DFT results

Compound	Space group	Case	Theory	Remark	Volume [Å³ per atom]	measured
CsLaIn$_2$I$_6$	R3, rhombohedral	+1.6% biaxial strain parallel to (0001)	r2SCAN	-	52.0	-
Ca3PBr3	Pm-3m	-1.5% uniaxial strain along [001]	WC	-	27.7	-
SrRh$_2$Sn$_2$	I4/mmm, tetragonal	-	TM	-	22.1	-
ZrTa$_3$C$_4$	Pm$\bar{3}$m, cubic	-	PET-OMAD-S (machine-learned potential)	-	11.3	-
InSb-I	-	under uniaxial strain of +2.4% in the [110] direction	HISS+SOC	-	34.7	unstrained InSb (F-43m): volume 33.98 Å³/atom (diffraction)
B6P2AsSb3	P3m1	-2.4% biaxial strain in the (10-10) plane	LDA	-	14.2	-
SiP	R$\bar{3}$m, rhombohedral	+1% biaxial strain parallel to (0001)	r2SCAN+D3(BJ)	-	20.5	unstrained SiP (Cmc21): volume 20.64 Å³/atom (293 K, diffraction)
LaLuNb2O8	Cm	-1% biaxial strain in the (001) plane	r2SCAN	-	13.2	-
ScNiF6	R-3	at 1.5 GPa	r2SCAN	-	12.2	-
Hf$_3$Fe$_2$Ni	P4/mmm, tetragonal	under uniaxial strain of +3% in the [100] direction	MACE-MPA-0 (machine-learned potential)	-	15.8	-
Ca$_2$Al$_3$Ge	P$\bar{6}$m2, hexagonal	-	SevenNet-0 (machine-learned potential)	doubtful: it relaxed to a cell whose proportions differ from the given one's by over 8%	23.7	-
Ti$_3$In	I4/mmm, tetragonal	under uniaxial strain of -1% in the [001] direction	r2SCAN	-	17.9	-
Zn$_2$Al	Fm$\bar{3}$m, cubic	-	HSE06	-	18.5	-
ZnSiN2	I-42d	+1% biaxial strain in the (001) plane	r2SCAN	-	10.3	-
BaLa2SnO6	R3	-3% uniaxial strain along [0001]	PBEsol	-	16.3	-
Au3SF2	Immm	+2.4% uniaxial strain along [100]	HSE06+D3(BJ)	-	16.5	-
10H-ZnS	P63mc	+1.5% biaxial strain in the (11-20) plane	MACE-MPA-0 (machine-learned potential)	-	20.6	unstrained ZnS (10-layer polytype, P63mc): volume 19.76 Å³/atom (diffraction)
Re$_3$S$_3$Se$_2$Te	P3m1, trigonal	-	r2SCAN+D3(BJ)	doubtful	19.8	-
zinc-blende BeSe	-	at 5 GPa	PET-OMAD-S (machine-learned potential)	-	15.9	-
LiPbBi	P4/nmm, tetragonal	-	r2SCAN	-	27.3	-
CaLiScIn	F$\bar{4}$3m, cubic	-	MS2	-	24.6	-
Pb$_2$HgSn$_3$Se$_6$	C2/m, monoclinic	under uniaxial strain of -1% in the [010] direction	PBEsol	-	26.5	-
Mg2YCu2	I4/mmm	-	SevenNet-0 (machine-learned potential)	-	19.5	-
Nb$_3$TiCN$_2$	Imm2, orthorhombic	-	r2SCAN+SOC	-	11.9	-
Tl$_2$PbI$_2$Cl$_2$	Cm, monoclinic	-	SevenNet-0 (machine-learned potential)	-	42.5	-
Ba$_2$MoCuN	P4/mmm, tetragonal	-	vdW-DF-cx	-	25.4	-
ordered ScSe$_{0.5}$Te$_{0.5}$	R$\bar{3}$m, rhombohedral	-	PBEsol	-	22.0	-
TiNbGaAl	Pmmm, orthorhombic	-	optB86b-vdW	-	16.0	-
Pd$_4$S	P$\bar{4}$2$_1$c, tetragonal	under uniaxial strain of +1% in the [110] direction	r2SCAN+D3(BJ)	-	14.6	-
TiNbNi$_8$Ga$_2$	P$\bar{1}$, triclinic	-	PBEsol	-	11.8	-
Mn$_6$Zn$_2$CN	Fm$\bar{3}$m, cubic	-	HISS	-	13.7	-
V$_2$GaC MAX phase	-	-	PET-OMat-S (machine-learned potential)	-	12.0	-